First-principles data

| compound | space group | observed | functional | remark | bulk modulus B [GPa] |
|---|---|---|---|---|---|
| antifluorite Na2S | - | bulk modulus 49.4 GPa (antifluorite) | BLYP | - | 26 |
| cubic elpasolite MnKCs2F6 | - | - | SCAN | - | 42 |
| CrCuO2 | R-3m, No. 166 | bulk modulus 156.7 GPa (powder, high-pressure X-ray diffraction) | B3LYP | - | 162 |
| zircon-type LuPO4 | - | bulk modulus 184 GPa (powder, high-pressure X-ray diffraction) | vdW-DF2 | - | 139 |
| hexagonal ReB2 | P63/mmc, No. 194 | bulk modulus 360 GPa (hexagonal ReB2, synchrotron powder XRD in diamond anvil cell) | r²SCAN+rVV10 | - | 359 |
| perovskite SnCaO3 | - | bulk modulus 163 GPa (GdFeO3-type perovskite, isothermal, from high-pressure compression) | HSEsol | - | 177 |
| calcite-type MnCO3 | - | bulk modulus 107 GPa (calcite structure, powder, 300 K, high-pressure energy-dispersive XRD) | r²SCAN+rVV10, Reuss's bound, as under hydrostatic pressure | - | 109 |
| CeRu4Sb12 | Im-3 | bulk modulus 96.6 GPa (filled skutterudite, single crystal, 4.2 K, ultrasonic phase comparison) | RPBE | - | 88 |
| CaCu5-type Ni5La | - | bulk modulus 127 GPa (hexagonal) | revPBE+D3 | - | 150 |
| NaCl-type LiH | - | bulk modulus 31.67 GPa (single crystal, 298 K, natural Li isotopes, adiabatic) | rev-vdW-DF2 | - | 36 |
| hexagonal CdSe | - | bulk modulus 55 GPa | revPBE+D3 | - | 50 |
| rhombohedral Bi2Se3 | R-3m, No. 166 | bulk modulus 53 GPa (rhombohedral tetradymite, 300 K, high-pressure powder XRD) | MS2 | - | 21 |
| W3Al2O12 | Pbcn, No. 60 | - | PBE, Reuss's bound, as under hydrostatic pressure | - | 61 |
| rock-salt PbSe | Fm-3m, No. 225 | bulk modulus 47.9 GPa (rock salt, 298 K, high-pressure neutron powder diffraction) | HSE06+D3 | - | 58 |
| MgBaF4 | Cmc21, No. 36 | bulk modulus 60.65 GPa (orthorhombic, 293 K, adiabatic, Hill average of measured single-crystal constants, ultrasonic pulse) | PBEsol, Reuss's bound at 300 K, on the crystal relaxed again in that | - | 55 |
| CoF2 | P42/mnm, No. 136 | bulk modulus 102 GPa | r²SCAN+D4 | - | 121 |
| rutile GeO2 | P42/mnm, No. 136 | bulk modulus 250 GPa (rutile type) | rev-vdW-DF2, Reuss's bound, as under hydrostatic pressure | - | 211 |
| monticellite (CaMgSiO4) | Pnma | bulk modulus 113 GPa (monticellite, 300 K) | optB88-vdW | - | 107 |
| calcite-type FeCO3 | - | bulk modulus 117 GPa (calcite structure, powder, 300 K, high-pressure XRD) | revPBE, under hydrostatic pressure | - | 81 |
| cubic perovskite MnTlCl3 | Pm-3m, No. 221 | - | RPBE | - | 27 |
| TiCaSiO5 | C2/c, No. 15 | bulk modulus 131.4 GPa (titanite A2/a, isothermal, high-pressure A2/a phase, fit to data above 3.6 GPa, K' fixed at 4, high-pressure X-ray diffraction) | PBE, Reuss's bound, as under hydrostatic pressure | - | 116 |
| MnCsBr3 | P63/mmc, No. 194 | - | HSE06 | - | 12 |
| galenobismutite (Bi2PbS4) | - | bulk modulus 51 GPa (galenobismutite, single crystal, third-order Birch-Murnaghan fit to 20.9 GPa, X-ray diffraction under pressure) | r²SCANh, Reuss's bound, as under hydrostatic pressure | it relaxed far from the starting structure | 26 |
| TbPO4 | I41/amd, No. 141 | - | r²SCAN+D4, under hydrostatic pressure | - | 154 |
| FePb4Sb6S14 | P21/c, No. 14 | - | r²SCAN | - | 29 |
| zinc-blende AlAs | - | bulk modulus 75.3 GPa | HSE06 | - | 76 |
| Cr2O3 | R-3c | bulk modulus 238 GPa (corundum type, Birch-Murnaghan fit, K' fixed at 4) | rVV10 | - | 211 |
| B4C | Cm, No. 8 | B4C (rhombohedral, R-3m): bulk modulus 254 GPa (298 K) | r²SCANh | - | 250 |
| NaMnF3 | Pnma | - | r²SCANh | - | 69 |
| frankdicksonite (BaF2) | - | bulk modulus 58.1 GPa (adiabatic) | HSE06 | - | 58 |
| clinopyroxene MgCaSi2O6 | - | bulk modulus 108 GPa (diopside, single crystal, 298 K) | BEEF-vdW, Reuss's bound, as under hydrostatic pressure | - | 95 |
| hcp Tb | P63/mmc | bulk modulus 39 GPa (polycrystal, 298 K) | vdW-DF3-opt2 | - | 42 |